{"formula": "tetragonal lanthanum copper oxysulfide", "sg": "No. 129", "xc": "DFT (LDA)", "volume [Å³/atom]": 16, "measured": "volume 17.00 Å³/atom (diffraction)"}